- Zr2SnSrO6 [P4/mmm]: SevenNet-l3i5 (machine-learned potential) formation energy -2.72 eV per atom
- rock-salt tantalum(IV) carbide [Fm-3m]: PET-OMat-S (machine-learned potential) volume 11.2 Å³ per atom; vs expt.: volume = 11.04 Å³/atom (diffraction)
- Al2GaInN4 [P-6m2], under an applied pressure of 8 GPa: DFT-r2SCAN calculated smallest direct gap 2.417 eV
- TeMoO6 [P4mm]: DFT-PBE (remark: doubtful: the gap is so narrow that the bands may be inverted) electron effective mass 0.36 electron masses
- yttrium(II) hydride (YH2) [Fm-3m], with the lattice vectors of LaH2: PET-OMAD-S (machine-learned potential) lowest optical phonon at the zone centre (negative if imaginary) 650.5 cm⁻¹
- CdHgSe2 [Pmn21]: DFT-PBE volume 30.4 Å³ per atom
- GeBi2Te4 [R-3m]: DFT-PBE calculated smallest direct gap 0.550 eV; vs expt.: band gap = 0.18 eV
- CSiO4 [F-43m]: MACE-MPA-0 (machine-learned potential) shear modulus (Hill average) 70.66 GPa, Young's modulus (Hill average) 187.9 GPa, elastic constant C11 237.3 GPa, elastic constant C12 156.9 GPa, elastic constant C44 103.1 GPa, Poisson's ratio (Hill average) 0.330
- Ni2NaRb3F8 [P-3m1]: DFT-r2SCAN magnetic moment 0.29 μB per atom
- ordered MoSe0.5S1.5, isolated sheet, -1.6% in-plane biaxial strain: DFT (LDA) mean distance to the nearest neighbour 2.384 Å, height between the outermost atoms 3.290 Å, shortest distance from Mo to its first shell of neighbours 2.360 Å, longest distance from Mo to its first shell of neighbours 2.490 Å
- InGaAl4P6 [C222]: DFT-PBEsol volume 21.1 Å³ per atom
- MoNbSe4, isolated sheet, -1.6% in-plane biaxial strain: DFT-PBEsol calculated band gap 0.00 eV
- Li3Ni4NbO8 [C2/m], spins ferromagnetic: DFT-PBE volume 9.2 Å³ per atom
- zirconium(III) nitride (ZrN) [P63/mmc], -2% [1-100] uniaxial strain: DFT-r2SCAN (remark: doubtful) mean Fermi velocity 4.694 10⁵ m/s
- Os2P2NCl [Pc], -2.25% [010] uniaxial strain: HSE06@PBE calculated band gap 0.72 eV
- MoTi3Si4 [Pmmm]: DFT-PBE density of states within about 0.2 eV of the Fermi level 0.599 states/eV per atom
- perovskite KCoF3 [Pm-3m]: DFT (LDA) density of states within about 0.2 eV of the Fermi level 0.898 states/eV per atom, spin polarisation near the Fermi level -99.92 %, largest spin moment on one atom 2.557 μB; vs expt.: ordered moment = 3.33 μB (powder, for Co, neutron diffraction)
- Hg2SbBr [R3m]: SevenNet-0 (machine-learned potential) (remark: doubtful: it includes the strain energy of another functional's geometry) formation energy -0.21 eV per atom
- AlFe6SbN2 [Fm-3m]: PET-OMat-S (machine-learned potential) formation energy -0.12 eV per atom
- ordered Sn0.2Si0.8C [I-4m2]: PET-MAD-S 1.6 (machine-learned potential) (remark: without LO-TO splitting) highest zone-center phonon 874 cm⁻¹
- Zn2Cd2Se3Te [P3m1]: DFT-PBEsol volume 26.7 Å³ per atom
- Cs3SbAsI9 [P3m1]: PBE+D3(BJ) volume 43.4 Å³ per atom
- Cr2Ti2HfN5 [R3m]: DFT-r2SCAN (remark: doubtful) density of states within about 0.2 eV of the Fermi level 0.315 states/eV per atom, spin polarisation near the Fermi level -24.95 %, largest spin moment on one atom 2.593 μB
- AlZn3PAs2 [P-6m2]: DFT-r2SCAN density 4.901 g/cm³, mean distance to the nearest neighbour 2.447 Å, lattice constant a 3.892 Å, lattice constant c 10.44 Å, mean distance from the Al site to its 6 nearest neighbours 2.780 Å